First-principles data

- WSSe in Pnnm, two-dimensional crystal, 2 layers: sX-LDA calculated lowest direct band-gap energy E_dir 1.841 eV [lab value: WSSe (alloy, P63/mmc): optical gap 1.77 eV (1 layer, micro-photoluminescence peak)]
- YHBrI in R3m: HSE06+D3 calculated lowest direct band-gap energy E_dir 4.366 eV
- cesium tetrafluoroantimonate(III) in C2, (100) surface plane, 7.5 Å film: mBEEF calculated lowest direct band-gap energy E_dir 4.904 eV
- (112̄0) Li₄SrAs₂ surface in R3̄m, 6.6 Å film: DFT-LDA calculated lowest direct band-gap energy E_dir 0.634 eV
- HfW2RuO8 in Cmm2, (010) surface, 3.4 Å film: HSE06 hybrid DFT calculated lowest direct band-gap energy E_dir 1.187 eV
- Na₂PtS₂ in Immm: r2SCAN meta-GGA calculated lowest direct band-gap energy E_dir 1.806 eV
- (001) SrZnCl₄ surface in I4₁/a, 14.3 Å film: HSE06 hybrid DFT calculated lowest direct band-gap energy E_dir 5.904 eV
- cesium hexafluorobromate in R3̄m: HSE06 hybrid DFT calculated lowest direct band-gap energy E_dir 5.162 eV
- Y4N2STe2 in C2/m, (110) surface, 11.1 Å film: HSE06 hybrid DFT calculated lowest direct band-gap energy E_dir 2.417 eV
- (112̄0) Sr₂AsCl surface in R3̄m, 11.1 Å film: HISS calculated lowest direct band-gap energy E_dir 1.498 eV
- Si in C2/m, (010) surface, 7.7 Å film, hydrogen-capped: HSE06 hybrid DFT calculated lowest direct band-gap energy E_dir 2.977 eV, surface energy referenced to the bulk and molecular H₂ 0.105 J m⁻² [lab value: bulk Si (phase not stated): smallest direct gap 3.4 eV (4 K)]
- CdAt2 in R-3m: TASK calculated lowest direct band-gap energy E_dir 2.878 eV
- (010) copper indium sulfide surface in Pna2₁, 3.9 Å film: DFT (PBEsol) calculated lowest direct band-gap energy E_dir 1.127 eV [lab value: bulk CuInS2 (chalcopyrite, I-42d): band gap 1.54 eV]
- germanium phosphide in R3m, two-dimensional crystal, 3 layers: HSE06+D3(BJ) calculated lowest direct band-gap energy E_dir 2.231 eV [lab value: bulk GeP (C2/m): band gap 0.9 eV]
- (112̄0) Mg₂HgZnTe₄ surface in P3m1, 6.7 Å film: HSE06 hybrid DFT calculated lowest direct band-gap energy E_dir 2.630 eV
- (110) Sr₂Sn₃O₈ surface in C2/m, 11.1 Å film: HISS calculated lowest direct band-gap energy E_dir 4.511 eV
- Ag₂PdF₄, (010)-oriented film, about 9 Å thick (on the ordered crystal's own axes), with Br for the outermost F: r2SCAN meta-GGA calculated lowest direct band-gap energy E_dir 1.493 eV
- MgCN2 in Pnma, (010) surface, 6.5 Å film: DFT (PBEsol) calculated lowest direct band-gap energy E_dir 3.921 eV
- orthorhombic BaCu₂Se₂: r2SCAN meta-GGA calculated lowest direct band-gap energy E_dir 0.992 eV [lab value: band gap 1.63 eV (diffuse reflectance)]
- (100) CdZn₂Te₃ surface in Cmc2₁, 6.6 Å film: GW (G0W0@r²SCAN) calculated lowest direct band-gap energy E_dir 3.966 eV
- Hf₂TiS₅Se in Cm, two-dimensional crystal, 1 layer: DFT-LDA calculated lowest direct band-gap energy E_dir 0.398 eV
- lutetium pyrosilicate in P2₁/c: DFT (PBEsol) calculated lowest direct band-gap energy E_dir 4.782 eV [lab value: Lu2Si2O7 (C2/m): optical gap 7.15 eV (10 K, exciton peak in synchrotron VUV luminescence excitation)]
- (110) BaAgInP₂ surface in C2/m, 8.1 Å film: HSE12 calculated lowest direct band-gap energy E_dir 1.677 eV
- (010) UCdO₄ surface in Cmmm, 7.1 Å film: r2SCAN meta-GGA calculated lowest direct band-gap energy E_dir 2.202 eV